DFT results

Experimentally, unstrained GeTe (Fm-3m) has a volume of 27.27 Å³/atom (diffraction). With DFT (r2SCAN), we obtain for α-GeTe (-0.5% biaxial strain in the (0001) plane) a mean atomic volume of 27.9 Å3/atom.
Calculations on Sc2IrAg (space group P4/mmm) with DFT-PBEsol yield an incompressibility of 135 GPa.
Calculations on Ga₂CaAs₂O₇ (space group No. 155) with DFT-PBEsol yield a ΔE_f of -1.86 eV atom⁻¹.
With r²SCAN+D3(BJ)-ATM, we obtain for ordered Cd₀.₂₅Zn₀.₇₅S₀.₇₅Se₀.₂₅ (space group No. 160) (on the lattice of MgZn3S3Se) an average electronic part of the relative permittivity of 5.673 and a polarization-averaged long-wavelength refractive index of 2.382.
With rev-vdW-DF2, we obtain for Sn₂Pd₂Sr (space group No. 139) a minimum optical phonon frequency ω_min at the Γ point (imaginary modes negative) of -40.01 cm^-1.
In experiments on VAuS2 (P63/mmc), the volume is 16.49 Å³/atom (diffraction). With hybrid DFT (HSE06), we obtain for VAuS₂ (space group No. 166) a mean atomic volume of 16.8 Å3/atom.
Calculations on AlVO4 (space group F-43m) (+1% biaxial strain in the (001) plane) with BLYP+U yield a total energy per atom referenced to zero strain of 0.975 meV/atom and a mean in-plane stress (negative in compression) of 0.720 GPa.
With HSEsol+SOC, we obtain for infinite-layer SrCuO2 (space group P4/mmm) an electronic DOS in a window of about ±0.2 eV centered on the Fermi energy of 0.138 states/eV per atom.
As measured, Al0.5In0.5P (alloy, F-43m) has a smallest direct gap of 2.69 eV (film, 5 K). Calculations on InAlP2 (space group P3m1) (-1.5% uniaxial strain along [0001]) with M08-SO yield a calculated electronic band gap of 4.03 eV.
With HISS, we obtain for BaSrNb2O6 (space group Fm-3m) a mean atomic volume of 13.2 Å3/atom.
With DFT-PBEsol, we obtain for Sc2IrCu (space group Fm-3m) an EPC constant λ of 0.279 and an electron MFP at room temperature of 8.525 nm.
Calculations on WNi3Pd (space group Cm) with rVV10 (remark: doubtful: it includes the strain energy of another functional's geometry) yield an energy of mixing ΔE_mix (reference states: WPd₄ and WNi₄, both in space group I4/m) of 38.91 meV/atom.
Calculations on AlCuBr₄ (space group No. 82) with PET-MAD-S 1.6 (machine-learned potential) yield a ΔE_f of -1.12 eV atom⁻¹.
With DFT (LDA), we obtain for SrCuSn (space group P63/mmc) a mean atomic volume of 25.1 Å3/atom.
With PET-OMat-S (machine-learned potential), we obtain for Mo₂Hf₂C₃N (space group No. 47) (remark: without LO-TO splitting) a highest optical phonon frequency at Γ of 707 cm^-1.
Calculations on Al₄AgCuIr₂ (space group No. 21) with DFT (r2SCAN) yield an electronic DOS in a window of about ±0.2 eV centered on the Fermi energy of 0.076 states/eV per atom.
As measured, unstrained GeBi4Te7 (layered, alternating Bi2Te3 quintuple and GeBi2Te4 septuple layers, PbBi4Te7 type, P-3m1) has a band gap of 0.17 eV (single crystal, 23 K, ARPES). With rVV10, we obtain for GeBi₄Te₇ (space group No. 164) (-0.8% uniaxial strain along [11-20]) a calculated lowest direct band-gap energy E_dir of 0.401 eV.
With AK13, we obtain for ScAsO₄ (space group No. 88) a calculated lowest direct band-gap energy E_dir of 4.432 eV.
Calculations on TlKI₂ (space group No. 160) (+1.5% uniaxial strain along [11-20]) with SG4 yield a mean atomic volume of 43.3 Å3/atom.
With SevenNet-l3i5 (machine-learned potential), we obtain for Cd₃PtBa (space group No. 107) a C44 of 18.54 GPa, a Hill-averaged Poisson ratio of 0.356, a polycrystalline longitudinal sound velocity of 2.746 km/s, a shear sound speed (polycrystalline) of 1.296 km/s and a θ_D from the mean sound velocity of 145.2 K.
Calculations on Al₉Sc₂Zr (space group No. 164) with PET-OMAD-S (machine-learned potential) yield a shear sound speed (polycrystalline) of 4.199 km/s and a θ_D from the mean sound velocity of 539.0 K.
Calculations on cubic Laves phase Cr₂Nb (+1.5% biaxial strain in the (001) plane) with DFT (LDA) yield an electronic DOS in a window of about ±0.2 eV centered on the Fermi energy of 1.173 states/eV per atom, a total energy per atom referenced to zero strain of 4.409 meV/atom and a mean in-plane stress (negative in compression) of 3.591 GPa.
With r²SCAN+D3(BJ), we obtain for ordered Sn₀.₅Ge₀.₂₅Si₀.₂₅ (space group No. 42) (-1.5% biaxial strain in the (100) plane) an electronic DOS in a window of about ±0.2 eV centered on the Fermi energy of 0.077 states/eV per atom.
With optB88-vdW, we obtain for Zn₃V₂NbTi₆ (space group No. 65) a ΔE_f of -0.10 eV atom⁻¹.
Calculations on CuNa₅Sb₂ (space group No. 166) with hybrid DFT (HSE06) yield a calculated electronic band gap of 0.95 eV.
Calculations on ordered In₀.₂₅Ga₀.₇₅N (space group No. 160) with GFN1-xTB (tight binding) yield a mean atomic volume of 13.9 Å3/atom.
With hybrid DFT (HSE06), we obtain for PbBeSb₂ (space group No. 122) (-1% biaxial strain in the (100) plane) an electronic DOS in a window of about ±0.2 eV centered on the Fermi energy of 0.039 states/eV per atom, a total energy per atom referenced to zero strain of 1.523 meV/atom and a mean in-plane stress (negative in compression) of -0.842 GPa.
Calculations on Pt₅Pd (space group No. 12) with BEEF-vdW yield a mean atomic volume of 15.9 Å3/atom.
With DFT-PBEsol, we obtain for Hf₃N₄ (space group No. 166) a minimum optical phonon frequency ω_min at the Γ point (imaginary modes negative) of 62.78 cm^-1, a directionally averaged lattice thermal conductivity κ_L at room temperature of 8.515 W m⁻¹ K⁻¹, a lattice contribution to the thermal conductivity normal to the c axis at room temperature of 9.475 W m⁻¹ K⁻¹ and a mean phonon thermal conductivity κ_ph at room temperature, excluding phonon-isotope scattering of 8.545 W m⁻¹ K⁻¹.
Calculations on ordered In₀.₅Al₀.₅Sb (space group No. 115) with DFT (LDA) yield a minimum optical phonon frequency ω_min at the Γ point (imaginary modes negative) of 36.65 cm^-1.
Experimentally, SnS2 (P-3m1) has a band gap of 2.31 eV. Calculations on SnS₂ (space group No. 4) with hybrid DFT (HSE06) yield a calculated electronic band gap of 2.63 eV.
Calculations on ordered MgS₀.₅Se₀.₂₅Te₀.₂₅ (space group No. 38) with PET-OMat-S+D3(BJ) (machine-learned potential) yield a G_H of 13.76 GPa, a Hill-averaged Young's modulus of 37.81 GPa, a Hill-averaged Poisson ratio of 0.374, a polycrystalline longitudinal sound velocity of 4.787 km/s, a shear sound speed (polycrystalline) of 2.145 km/s and a θ_D from the mean sound velocity of 244.6 K.